Simulation summary

Ga8Te3Se3S2 (Cm), substitutional Sn impurity at the Ga site (site 4 of 8), sublattice concentration 1/16 by HSE06+D3(BJ) => computed widest gap near the Fermi level 0.393 eV, computed gap between filled and empty levels 0.000 eV
CsKO2 (C2/c), Ca substituting for K, 1 in 8 by HSE06 (remark: doubtful: a hybrid seldom loses a moment, so this one has probably kept a false state from its start) => computed widest gap near the Fermi level 2.546 eV, computed gap between filled and empty levels 0.000 eV, net spin moment of the cell 0.000 μB, largest spin moment on one atom 0.000 μB
r-BN (R3m) by LDA => computed widest gap near the Fermi level 3.943 eV, computed gap between filled and empty levels 3.943 eV; vs expt.: optical gap = 5.95 eV (3-layer polytype, 8 K, micro-photoluminescence)
RbYIn2Cl6 (R3), substitutional Br impurity at the Cl site (site 2 of 2), sublattice concentration 1/24 by r2SCAN => computed widest gap near the Fermi level 3.955 eV, computed gap between filled and empty levels 3.955 eV
Fr2LiYAt6 (I4/mmm), substitutional Br impurity at the At site, sublattice concentration 1/18 by HSE06 => computed widest gap near the Fermi level 3.484 eV, computed gap between filled and empty levels 3.484 eV
Cd4Zn3S4Se3 (R3m), substitutional P impurity at the S site (site 3 of 4), sublattice concentration 1/12 by B3PW91 (remark: doubtful) => computed widest gap near the Fermi level 1.555 eV, net spin moment of the cell 0.000 μB, largest spin moment on one atom 0.000 μB
CuI, neutral Cu monovacancy in a sheet, supercell of 36 atoms by PBEsol => computed widest gap near the Fermi level 2.172 eV, computed gap between filled and empty levels 0.000 eV
AuCoS2 (R-3m), Rh substituting for Co, 1 in 7 by PBEsol => computed widest gap near the Fermi level 0.219 eV, computed gap between filled and empty levels 0.219 eV
RbTlS5 (Cm), substitutional Te impurity at the S site (site 3 of 3), sublattice concentration 1/20 by PBEsol => computed widest gap near the Fermi level 1.149 eV, computed gap between filled and empty levels 1.149 eV
HfAsO4F (C2/m), neutral native As interstitial, supercell of 28 atoms by HSE06 => computed widest gap near the Fermi level 1.941 eV, computed gap between filled and empty levels 1.941 eV, net spin moment of the cell 1 μB, largest spin moment on one atom 0.199 μB
orthorhombic CaTiO3 (Pnma), substitutional H impurity at the O site (5-fold site), sublattice concentration 1/24 by HSE06 => computed widest gap near the Fermi level 3.934 eV, computed gap between filled and empty levels 0.000 eV; vs expt.: undoped CaTiO3 (Pnma): band gap = 3.4 eV (ceramic, approximate)
MgHg2Te3 (P3m1) by HLE16 => computed widest gap near the Fermi level 0.414 eV, computed gap between filled and empty levels 0.414 eV
FrAg3S2 (P-3m1) by HSE06 => computed widest gap near the Fermi level 3.006 eV, computed gap between filled and empty levels 3.006 eV
LiSrCuF6 (P312), neutral F vacancy, 27-atom cell by DD-RSH-CAM => computed widest gap near the Fermi level 8.383 eV, computed gap between filled and empty levels 8.383 eV, net spin moment of the cell 5 μB, largest spin moment on one atom 1.619 μB
CsNaTiO3 (Cmcm) by DD-r²SCANH => computed widest gap near the Fermi level 6.760 eV, computed gap between filled and empty levels 6.760 eV
wolframite-type MgMoO4 (P2/c), Sc substituting for Mg, 1 in 4 by M05 => computed widest gap near the Fermi level 2.907 eV, computed gap between filled and empty levels 1.590 eV, net spin moment of the cell 1 μB, largest spin moment on one atom 0.704 μB; vs expt.: undoped MgMoO4 (C2/m): band gap = 4.97 eV (single crystal, optical absorption edge)
Cu2CdSnTe4 (I-42m), P substituting for Cu, 1 in 8 by HSE06 => computed widest gap near the Fermi level 0.577 eV, computed gap between filled and empty levels 0.577 eV
two-layer pseudowollastonite (CaSiO3), substitutional Cu impurity at the Ca site (site 2 of 2), sublattice concentration 1/6 by HSE06+SOC (remark: doubtful) => computed widest gap near the Fermi level 3.836 eV
Ag2Cr2O7 (P-1), substitutional Mg impurity at the Ag site (5-fold site), sublattice concentration 1/8 by HSE06 (remark: doubtful) => computed widest gap near the Fermi level 1.543 eV
beta′-MoO3 (P2_1/c), substitutional Na impurity at the Mo site (6-fold site), sublattice concentration 1/8 by PBEsol0 => computed widest gap near the Fermi level 2.924 eV, computed gap between filled and empty levels 2.924 eV, net spin moment of the cell 5 μB, largest spin moment on one atom 1.429 μB; vs expt.: undoped MoO3 (orthorhombic alpha-MoO3, Pnma): band gap = 3.2 eV
Na5H4F (R-3m), neutral native Na interstitial, supercell of 30 atoms by HSE06 (remark: doubtful) => computed widest gap near the Fermi level 3.886 eV, net spin moment of the cell 0.500 μB, largest spin moment on one atom 0.024 μB
Mg3BN3 (P63/mmc) by HSE06 => computed widest gap near the Fermi level 2.513 eV, computed gap between filled and empty levels 2.513 eV
Ag3NbS2Se2 (Cmm2), substitutional Sb impurity at the Nb site, sublattice concentration 1/4 by BLYP => computed widest gap near the Fermi level 1.147 eV, computed gap between filled and empty levels 1.147 eV
Ag2ZnSiTe4 (I-4) by HSE06 => computed widest gap near the Fermi level 1.591 eV, computed gap between filled and empty levels 1.591 eV
Tl2GeF6 (Fm-3m) by HSE06 => computed widest gap near the Fermi level 6.013 eV, computed gap between filled and empty levels 6.013 eV
BaCa2MgSe4 (Cmcm), substitutional I impurity at the Se site (next to 4 Ca), sublattice concentration 1/16 by PBEsol => computed widest gap near the Fermi level 1.845 eV, computed gap between filled and empty levels 0.000 eV
Sr2ScNbO6 (C2/m), neutral O interstitial, 30-atom cell by HSE06 => computed widest gap near the Fermi level 4.542 eV, computed gap between filled and empty levels 4.542 eV
NaScAs2O7 (C2), substitutional Sn impurity at the As site, 25% Sn-doped by PBEsol => computed widest gap near the Fermi level 2.893 eV, computed gap between filled and empty levels 0.236 eV
Rb2PoBr6 (I4/m), substitutional Se impurity at the Br site (3-fold site), sublattice concentration 1/24 by PBEsol (remark: doubtful) => computed widest gap near the Fermi level 1.417 eV
Rb2CuBr3 (Pnma) by HSE06 => computed widest gap near the Fermi level 3.561 eV, computed gap between filled and empty levels 3.561 eV
FeNbO4 (C2/m) by B3LYP (remark: not the ground state) => computed widest gap near the Fermi level 2.842 eV, computed gap between filled and empty levels 2.842 eV, largest spin moment on one atom 4.082 μB; vs expt.: FeNbO4 (phase not stated): band gap = 2.05 eV (indirect, photoelectrolysis quantum efficiency)
MgNbRuAl (F-43m), neutral antisite Al on the Nb sublattice, supercell of 32 atoms by HSE06 (remark: doubtful: the moment doesn't fit the electron count, so bands are partly filled on this k-mesh) => computed widest gap near the Fermi level 0.550 eV, computed gap between filled and empty levels 0.000 eV, net spin moment of the cell 1.5 μB, largest spin moment on one atom 0.157 μB